Computed values

formula & symmetry & system & functional & remark & result & measured \\
\hline
zinc-blende CdTe & F-43m & +1.2% uniaxial strain along [110] & bond-order (force field) & - & strain energy per atom 0.655 meV per atom; uniaxial stress (tension positive) 0.509 GPa & - \\
Ge$_2$As$_2$Te$_5$ & P$\bar{3}$m1 & under biaxial strain of +2.4% in the (0001) plane & rVV10 & - & cell length a 4.328 Å; length of lattice vector c 16.49 Å; D$_{calc}$ 5.791 g/cm3; avg. NN distance r$_{NN}$ 2.991 Å; shortest As–X distance (X in the first shell) 2.922 Å; longest As–neighbour distance in the first coordination sphere 3.118 Å & unstrained Ge2As2Te5 (trigonal, P-3m1): a = 4.084, c = 17.01 Å, density = 6.3 g/cm³ (X-ray density) \\
indium monosulfide & - & two-dimensional structure, +0.75% in-plane uniaxial strain perpendicular to the shortest lattice vector & PET-OMAD-S (machine-learned potential) & - & lowest zone-center optical phonon frequency (negative if imaginary) 35.89 cm-1 & - \\
NiAu2In3 & P3m1 & - & PBEsol & - & cell length a 3.518 Å; length of lattice vector c 11.32 Å; D$_{calc}$ 10.91 g/cm3; avg. NN distance r$_{NN}$ 2.680 Å & - \\
Ga3ScO6 & R3 & R3 order with 50% unlike pairs & r2SCAN+rVV10 & - & theoretical band-gap energy 4.0 eV & - \\
BiLiGe$_2$O$_6$ & P4/mmm & pressurized to 12 GPa & r2SCAN & - & atomic volume 10 A^3/atom & - \\
SnGe$_2$Se$_3$ & P$\bar{3}$m1 & under biaxial strain of +0.5% in the (0001) plane & PBE & - & strain component in the direction normal to (0001) -0.427 % & - \\
GaInSc$_3$N$_5$ & I4mm & - & PET-OMAD-S (machine-learned potential) & - & atomic volume 11 A^3/atom & - \\
TiHfSi$_2$N$_4$O$_2$ & P1 & - & PBE & - & direction-averaged hole mass m$_h$ (harmonic mean) 1.387 mₑ & - \\
CuAl & P-6m2 & -2.25% uniaxial strain along [0001] & rVV10 & without LO-TO splitting & top zone-centre optical mode 325 cm-1 & - \\
SnCdS$_2$ & P4mm & - & PBE & doubtful & DOS within ~0.2 eV of E$_F$ 0.127 states/eV per atom & - \\
beta-sodium thioantimonate & - & - & rev-vdW-DF2 & - & theoretical band-gap energy 1.7 eV & - \\
MnFe2CoNi8 & Pmm2 & - & MEAM (force field) & - & lowest zone-center optical phonon frequency (negative if imaginary) 101.8 cm-1 & - \\
ordered Cd$_{0.5}$Zn$_{0.5}$Te & P3m1 & - & PBEsol & doubtful & static relative permittivity 12 & - \\
GaCuAsCl & I2$_1$2$_1$2$_1$ & biaxially strained by -2.4% in the (100) plane, cell otherwise fixed & HSE06 & - & theoretical E$_g$ (direct) 1.499 eV & - \\
Bi$_2$Ba$_2$Te$_5$ & P$\bar{3}$m1 & same cell size and shape as Pb$_2$Bi$_2$Te$_5$ & rVV10 & - & lowest zone-center optical phonon frequency (negative if imaginary) -30.23 cm-1 & - \\
CuInO & Pma2 & - & PBE & - & cell length a 6.521 Å; length of lattice vector b 3.873 Å; length of lattice vector c 8.615 Å; D$_{calc}$ 5.934 g/cm3; avg. NN distance r$_{NN}$ 1.977 Å; shortest O–X distance (X in the first shell) 1.827 Å & - \\
HfTi3Se8 & I-42m & - & MACE-MPA-0 (machine-learned potential) & without LO-TO splitting & top zone-centre optical mode 258 cm-1 & - \\
NiPd$_2$Pt$_5$Si$_8$ & Pm & uniaxially strained by +2.4% along [010], zero transverse strain & PET-OMat-S (machine-learned potential) & - & strain energy per atom 5.577 meV per atom; uniaxial stress (tension positive) 4.922 GPa & - \\
NbTa$_2$TiN$_4$ & P2/m & - & PBEsol & - & DOS within ~0.2 eV of E$_F$ 0.431 states/eV per atom & - \\
Bi8Te9 & R-3m & +1.5% biaxial strain in the (0001) plane & PBE+D3(BJ) & - & strain component in the direction normal to (0001) -1.683 % & - \\
indium monoselenide & - & two-dimensional structure, under an in-plane biaxial strain of +3% & PBE & - & valence band maximum below the vacuum level 5.8 eV & - \\
BC2N & P2221 & -2.4% biaxial strain in the (010) plane, other dimensions held & rev-vdW-DF2 & - & theoretical E$_g$ (direct) 2.324 eV & - \\
Si$_2$COS & Cc & -2.4% [010] uniaxial strain & WC & doubtful & m$_e$* 0.62 mₑ & - \\
ordered Mg$_{0.5}$Zn$_{0.5}$O & P3m1 & - & r2SCAN & - & energy difference ΔE with respect to the Cm phase 1.01 meV per atom & - \\
Ta4MoC5 & R-3m & -1.5% biaxial strain in the (10-10) plane & PBEsol & - & cell length a 3.139 Å; length of lattice vector c 37.61 Å; D$_{calc}$ 13.83 g/cm3; avg. NN distance r$_{NN}$ 2.185 Å; shortest Ta–X distance (X in the first shell) 2.184 Å; longest Ta–neighbour distance in the first coordination sphere 2.222 Å & - \\
cubic calcium stannate & - & - & RPBE & - & atomic volume 14 A^3/atom & volume = 12.28 Å³/atom (diffraction) \\
NaIO$_2$Cl$_2$ & Cmcm & - & LAK & doubtful: it includes the strain energy of another functional's geometry & ΔH$_f$ -1.0 eV atom⁻¹ & - \\
Mg2Zn3O5 & R3m & - & SevenNet-l3i5 (machine-learned potential) & - & G$_{VRH}$ 41.94 GPa; isotropic Young's modulus in the Voigt–Reuss–Hill (VRH) scheme 113.2 GPa; C11 200.9 GPa; C12 96.12 GPa; C13 79.38 GPa; C33 216.8 GPa & - \\
NiCoTa$_2$Si$_2$ & R3m & - & PBEsol & - & theoretical band-gap energy 0.0 eV & - \\
wurtzite aluminum antimonide & P6$_3$mc & - & PBE & doubtful & static relative permittivity 13 & AlSb (F-43m): static permittivity = 12.04 \\
ordered In$_{0.5}$Al$_{0.5}$Sb & R3m & - & PET-OMat-S (machine-learned potential) & - & ΔH$_f$ -0.1 eV atom⁻¹ & - \\